Calculated properties

According to r²SCAN+D3(BJ)-ATM+SOC, a neutral native carbon interstitial (C_i) in TaTi3C4 (Cmmm) (32-atom cell) has a density of states within about 0.4 eV of the Fermi level of 0.234 states/eV per atom.
At the r2SCAN level, a neutral Co vacancy (14-fold site) in Fe5Co6Si (Immm) (24-atom cell) shows a density of states within about 0.4 eV of the Fermi level of 0.311 states/eV per atom, a spin polarisation near the Fermi level of -4.75 %, a net spin moment of the cell of 48.34 μB and a largest spin moment on one atom of 3.170 μB.
At the r2SCAN level, Ba5SrS5O (Cm) (remark: doubtful) shows a mean electron mass of 0.49 electron masses.
According to PET-MAD-S 1.6 (machine-learned potential), Y2Au2Zn2Hg (C2/m) has a shear modulus (Hill average) of 31.79 GPa, a Young's modulus (Hill average) of 84.97 GPa, a highest zone-centre vibration of the computed cell of 205.6 cm⁻¹, an energy of mixing from Y2Au2Zn3 and Y2Au2Hg3 in the C2/m structure of -13.49 meV/atom, a Poisson's ratio (Hill average) of 0.337 and a longitudinal speed of sound in a polycrystal of 3.516 km/s.
At the PBEsol+SOC level, Hf2VS4Te2 (C2/m) shows a net moment of 0.17 μB per atom.
At the rev-vdW-DF2 level, tin at the antimony position (Sn_Sb) (site 1 of 2) in Pd12InSb3 (P4/mmm) (1 in 6) shows a density of states within about 0.4 eV of the Fermi level of 0.410 states/eV per atom.
At the LDA level, MoRh (P4/mmm) (remark: doubtful: it includes the strain energy of another functional's geometry) shows an energy of formation of -0.20 eV per atom.
According to PBEsol, Ba2PN3 (P-1) has a lowest optical phonon at the zone centre (negative if imaginary) of 75.46 cm⁻¹.
At the HSE06 level, the (010) face of Pb3S2Se (P21/m) (6.3 Å film) (remark: doubtful: it includes the strain energy of another functional's geometry) shows a surface energy of 0.43 J/m².
At the HSE06 level, the (10-11) face of Ca3Mg4Y2 (P-3m1) (12.9 Å film) shows a calculated band gap of 0.00 eV.
According to AM05, Sb substituting for Se (site 2 of 3) in Cd5HgSSe5 (R3) (1 in 20) has a net spin moment of the cell of 1 μB and a largest spin moment on one atom of 0.212 μB.
According to rev-vdW-DF2, a neutral tin vacancy (V_Sn) in MgSnZn2O4 (Pmm2) (32-atom cell) (remark: doubtful) has a net spin moment of the cell of 0.435 μB and a largest spin moment on one atom of 0.062 μB.
According to PBEsol+D3(BJ), a 2D slab of Bi4Sb2S2Te7 (remark: doubtful) has an electron affinity of 4.76 eV.
According to r2SCAN, LuSc3Ge4 (Cm) has a bulk modulus of 95 GPa.
At the HSE06 level, the (11-20) face of Cd2Zn3STe4 (R3m) (6.5 Å film) shows an ionization potential of 5.91 eV.
According to r2SCAN, the (100) face of Ag2Cu (P4/nmm) (9.9 Å film) has a density of states within about 0.2 eV of the Fermi level of 0.288 states/eV per atom.
When ZnTe (F-43m) is measured, the volume is 28.22 Å³/atom (diffraction). According to optB88-vdW, ZnTe (P4/nmm) has a volume of 29.2 Å³ per atom.
According to EAM (force field), the (101) face of PtAu4 (I4/m) (3.4 Å film) has a surface energy of 0.81 J/m².
At the MACE-MPA-0 (machine-learned potential) level, tantalum at the manganese position (Ta_Mn) in L10 PtMn (1 in 16) (remark: doubtful: it relaxed to a cell whose proportions differ from the given one's by over 8%) shows a substitution energy of -0.58 eV.
At the r2SCAN level, the (101) face of HfTi3Mn2 (P4/mmm) (5.7 Å film) (remark: doubtful) shows a net moment of 0.27 μB per atom.
At the PBEsol+DMFT level, LaYCoIn (Cmc21) shows a largest lasting moment of a d shell in the paramagnet of 0.091 μB, a largest instantaneous moment of a d shell of 1.395 μB and a mass enhancement of the quasiparticles of 1.092.
According to LDA, the (110) surface of In2Sn (C2/m) (8.4 Å film) has a density of states within about 0.2 eV of the Fermi level of 0.432 states/eV per atom.
According to HSE06, Cu4ZnCdGe2S4Te4 (P1) has a median energy of the optical transitions of 4.590 eV.
At the PET-MAD-S 1.6 (machine-learned potential) level, Sr3Cu2In4 (C2/m) shows a lowest optical phonon at the zone centre (negative if imaginary) of 43.22 cm⁻¹.
According to HSE03, the (001) surface of Lu2TiO5 (Cmcm) (10.3 Å film) (remark: doubtful: it includes the strain energy of another functional's geometry) has a surface energy of 1.42 J/m².
At the PBEsol level, sulfur at the oxygen position (S_O) (site 2 of 3) in BaNbP2O8 (C2/m) (1 in 24) (remark: doubtful: the average over energy may be far from the value at the Fermi level itself, and can even change the other way) shows a density of states within about 0.4 eV of the Fermi level of 0.515 states/eV per atom.
At the BEEF-vdW level, HfNbRh6 (P4/mmm) shows a density of states within about 0.4 eV of the Fermi level of 0.769 states/eV per atom.
At the rVV10 level, the (110) face of MnAlSi (I4mm) (6.4 Å film) shows a work function of 4.52 eV.
At the r²SCAN+SOC level, Mg2Y2Ag3Au (I4mm) shows an energy of formation of -0.39 eV per atom.
According to vdW-DF-cx, the (110) face of MgLa2Zn (P4/mmm) (8.0 Å film) (remark: doubtful) has a density of states within about 0.2 eV of the Fermi level of 1.087 states/eV per atom.
At the MS0 level, aluminum at the palladium position (Al_Pd) in pyrite-type PdN2 (1 in 16) shows a calculated gap between filled and empty levels of 0.000 eV.
At the r2SCAN level, a neutral antimony vacancy (V_Sb) (site 1 of 2) in Al4PAsSb2 (R3m) (32-atom cell, from the pure elements) (remark: doubtful) shows a defect formation energy of 3.46 eV.